Simulation summary

| Crystal | Symmetry | Case | Theory | Electron work function [eV] | experimental value |
|---|---|---|---|---|---|
| calcium gold arsenide (Ca2Au3As) | #69 | (102) facet | DFT-r2SCAN | 3.77 | - |
| zirconium tin carbide (Zr5Sn3C) | #193 | (10-10) facet | r2SCAN+rVV10 | 4.35 | - |
| NbP2 | C2/m | (111) surface | DFT-r2SCAN | 4.69 | - |
| iron nickel germanide (Fe5Ni6Ge) | #123 | (001) facet | DFT-r2SCAN | 4.30 | - |
| holmium magnesium germanide (Ho2MgGe2) | #127 | (211) facet | DFT-r2SCAN | 3.63 | - |
| A15 Nb3Al (221) | #223 | - | r2SCAN+rVV10 | 3.98 | - |
| tetragonal Ta5Si3 (211) | - | - | DFT-r2SCAN | 4.33 | - |
| calcium rhodium silicide (CaRh2Si2) | #139 | (105) facet | DFT-r2SCAN | 3.37 | - |
| perovskite SrIrO3 (011) | - | - | DFT-r2SCAN | 3.87 | SrIrO3 (orthorhombic perovskite, Pnma): work function = 5.3 eV (film, XPS secondary electron cut-off) |
| Hf2CAs | P63/mmc | (10-10) surface | DFT-r2SCAN | 4.18 | - |
| CaPt5 intermetallic | #191 | (21-30) facet | DFT-r2SCAN | 4.31 | - |
| Y2Ru2Ga | Immm | (112) surface | DFT-r2SCAN | 3.67 | - |
| Zr2BN (001) | #141 | - | DFT-r2SCAN | 3.84 | - |
| La2Pd4Al3 intermetallic | #64 | (131) facet | DFT-PBEsol | 3.81 | - |
| zirconium cobalt germanide (ZrCoGe) | #62 | (101) facet | DFT-r2SCAN | 3.54 | - |
| Sm2Rh3Zn | R-3m | (12-32) surface | DFT-r2SCAN | 3.43 | - |
| Nb3Ru4Zn intermetallic | #123 | (112) facet | DFT-r2SCAN | 4.52 | - |
| ordered FeGe0.5Si0.5 (102) | #123 | no spin | DFT-r2SCAN | 4.82 | - |
| ScGe3 | Cmcm | (021) surface | r2SCAN+rVV10 | 4.79 | - |
| yttrium gallium oxide (Y6Ga3O2) | #139 | (102) facet | r2SCAN+rVV10 | 2.79 | - |
| In2Sb2Te5 (0001) | #164 | - | rev-vdW-DF2 | 5.11 | - |
| TiNbOs intermetallic | #63 | (011) facet | DFT-r2SCAN | 3.84 | - |
| ThBe2 | P6/mmm | (10-11) surface | r2SCAN+rVV10 | 2.83 | - |
| SmFe4Co intermetallic | #187 | (11-20) facet | DFT-r2SCAN | 3.82 | - |
| Ti2Ta3Mo4 intermetallic | #139 | (109) facet | DFT-r2SCAN | 4.65 | - |
| Mn2Ir intermetallic | #63 | (131) facet | DFT-r2SCAN | 4.73 | - |
| ordered Ta1.75Nb0.25W (123) | #71 | - | r2SCAN+rVV10 | 4.91 | - |
| Zr2PdSb3 | P-4m2 | (001) surface | DFT (LDA) | 4.83 | - |
| zirconium tin boride (Zr5Sn3B) | #193 | (21-30) facet | DFT-r2SCAN | 4.33 | - |
| BaGaBi2 intermetallic | #139 | (105) facet | r2SCAN+rVV10 | 3.57 | - |
| scandium palladium telluride (Sc7Pd2Te2) | #44 | (010) facet | DFT-r2SCAN | 3.70 | - |
| Lu5Pb3 intermetallic | #193 | (0001) facet | DFT-r2SCAN | 2.84 | - |